Computed values

With r²SCAN+rVV10, we obtain for Nd5O4(TeO3)2Cl3 (space group C2/m) a volume of 18.1 Å³ per atom.
With rev-vdW-DF2, we obtain for 2H-MoTe<sub>2</sub> a formation energy of -0.25 eV per atom. When MoTe2 (P21/m) is measured, the formation enthalpy is -84 kJ/mol, or -0.2902 eV/atom (powder, 298.15 K, quoted from O'Hare and Hope).
With DFT (r2SCAN), we obtain for Hf<sub>2</sub>AlN MAX phase a volume of 15.6 Å³ per atom.
With r²SCAN with independent particles and HSE06's gap, we obtain for LuZn<sub>3</sub>P<sub>3</sub> (space group No. 194) (gap: HSE06, wavelength: 589, thickness: 500) a spread of the onset of absorption between polarisations of 0.17 eV, an absorption coefficient at 589 nm of 0.00 per μm, a limiting solar efficiency of a film 500 nm thick of 5.6 % and an electronic permittivity by independent particles of 10.74.
With r²SCAN+rVV10, we obtain for Sb3TeSe3 (space group I-43m) a net magnetic moment of 0.00 μB per atom.
Calculations on Mg<sub>2</sub>CdZnS<sub>4</sub> (space group No. 31) with hybrid DFT (HSE06) yield a formation energy of -1.22 eV per atom.
With DFT (r2SCAN), we obtain for ZrPd3In2 (space group P-3m1) a net magnetic moment of 0.00 μB per atom.
Calculations on the (102) CuMg<sub>2</sub>InS<sub>4</sub> surface (space group No. 121) with DFT (r2SCAN) yield a surface energy of 0.64 J/m².
Calculations on Ti<sub>6</sub>InBi (space group No. 38) with DFT (r2SCAN) yield a largest atomic moment of 1.04 μB, a magnetisation of 0.00 T, a size of the spin polarisation at Fermi level of 0.00 % and a lead of parallel spins over the best other order of -48 meV per magnetic atom.
Calculations on La<sub>4</sub>O (space group No. 221) with Meep, on r²SCAN+rVV10 yield a contrast of the mask's dense lines of 95.3 % and a mask's difference in best focus between two pitches of 17.2 nm.
With DFT (r2SCAN), we obtain for Cu<sub>2</sub>CdSnTeS<sub>3</sub> (space group No. 8) a lattice thermal conductivity in its best direction at 300 K by the Boltzmann equation in r2SCAN of 4.74 W/(m K).
Calculations on Ti2SnO6 (space group P-31m) (gap: G0W0, wavelength: 800, thickness: 500) with r²SCAN+rVV10 with independent particles and G0W0's gap, at long wavelengths yield a long-wave refractive index by independent particles of 2.25 and a long-wave birefringence by independent particles of 0.139.
Calculations on L12 YAl<sub>3</sub> with DFT (r2SCAN) yield a share of the positive part of the expansion at 300 K that modes with a negative Grüneisen parameter cancel, by r2SCAN of 0.00 % and a mean linear thermal expansion at 300 K in the full quasi-harmonic approximation by r2SCAN of 14.8 10⁻⁶/K.
With r²SCAN, with independent particles, we obtain for half-Heusler MgPdSb (space group F-43m) (gap: HSE06, wavelength: 365, period: 100, width: 30, height: 200) a film's refractive index n at 365 nm of 3.52 and a film's extinction coefficient k at 365 nm of 2.09.
With r²SCAN+rVV10, we obtain for Cu<sub>2</sub>Ga<sub>2</sub>Te<sub>3</sub>Se (space group No. 5) a volume of 25.6 Å³ per atom.
Calculations on Ag<sub>2</sub>Ga<sub>2</sub>Te<sub>3</sub>Se (space group No. 5) with Boltzmann equation in r²SCAN+rVV10 yield a share of the lattice thermal conductivity that is tunnelling between modes at 300 K by the Boltzmann equation in r2SCAN of 8.86 %, a ratio of the best direction's lattice thermal conductivity to the worst's at 300 K by the Boltzmann equation in r2SCAN of 1.15, a lattice thermal conductivity in its worst direction at 300 K by the Boltzmann equation in r2SCAN of 0.95 W/(m K), a mean width of the phonons, as a share of their frequency, in r2SCAN with dispersion forces at 300 K of 4.0 % and a mean lattice thermal conductivity at 300 K by the Boltzmann equation in r2SCAN of 1.04 W/(m K).
With DD-RSH-CAM with spin-orbit coupling, we obtain for CsAsTeO<sub>6</sub> (space group No. 149) a calculated band gap of 7.14 eV.
Calculations on PrRh6Ge4 (space group P-6m2) with r²SCAN, from the optical spectrum yield a plasma energy of the free electrons of 3.15 eV.
Calculations on MgHgCd<sub>2</sub>Se<sub>4</sub> (space group No. 121) with r²SCAN with spin-orbit coupling yield a band gap with spin-orbit coupling in r2SCAN of 1.06 eV.
With hybrid DFT (HSE06), we obtain for MgZn<sub>2</sub>Te<sub>3</sub> (space group No. 44) (temperature: 300) a lattice thermal conductivity in its best direction at 300 K by the Boltzmann equation in HSE06 of 14.23 W/(m K), a mean lattice thermal conductivity with one isotope of each element at 300 K by the Boltzmann equation in HSE06 of 13.93 W/(m K), a share of the heat-carrying phonons' scattering that is by four-phonon collisions at 300 K by the Boltzmann equation in HSE06 of 19.7 %, a free path beyond which half of the heat is carried at 300 K by the Boltzmann equation in HSE06 of 427.1 nm, a lattice thermal conductivity along a at 300 K by the Boltzmann equation in HSE06 of 14.23 W/(m K) and a lattice thermal conductivity along b at 300 K by the Boltzmann equation in HSE06 of 13.22 W/(m K).
Calculations on NiAsO<sub>3</sub> (space group No. 162) (temperature: 300) with r²SCAN+U (remark: without scattering by spins) yield a lattice thermal conductivity in its best direction at 300 K by the Boltzmann equation in r2SCAN+U of 21.24 W/(m K), a mean lattice thermal conductivity with one isotope of each element at 300 K by the Boltzmann equation in r2SCAN+U of 19.24 W/(m K), a lattice thermal conductivity along a at 300 K by the Boltzmann equation in r2SCAN+U of 21.24 W/(m K), a lattice thermal conductivity along b at 300 K by the Boltzmann equation in r2SCAN+U of 21.24 W/(m K) and a lattice thermal conductivity along c at 300 K by the Boltzmann equation in r2SCAN+U of 14.75 W/(m K).
Calculations on Bi<sub>7</sub>Ta<sub>3</sub>O<sub>18</sub> (space group No. 12) with DD-r²SCANH with spin-orbit coupling yield an excess of the least direct gap over the band gap by DD-r2SCANH of 0.05 eV.
Calculations on TlV<sub>3</sub>O<sub>8</sub> (space group No. 11) with Boltzmann equation in r²SCAN yield a share of the lattice thermal conductivity that is tunnelling between modes at 300 K by the Boltzmann equation in r2SCAN of 29.00 %, a ratio of the lattice thermal conductivity in r2SCAN at 300 K in the best direction to that in the worst of 3.51, a lattice thermal conductivity in r2SCAN at 300 K in the worst direction of 0.48 W/(m K), a mean width of the phonons, as a share of their frequency, in r2SCAN at 300 K of 3.8 % and a mean lattice thermal conductivity at 300 K by the Boltzmann equation in r2SCAN of 1.17 W/(m K).
Calculations on Y<sub>5</sub>Zr<sub>3</sub>N<sub>8</sub> (space group No. 166) with r²SCAN, with independent particles yield a film's extinction coefficient k at 193 nm of 1.27, a film's refractive index n at 193 nm of 2.62 and a thickness for an optical density of 3 at 193 nm of 81 nm.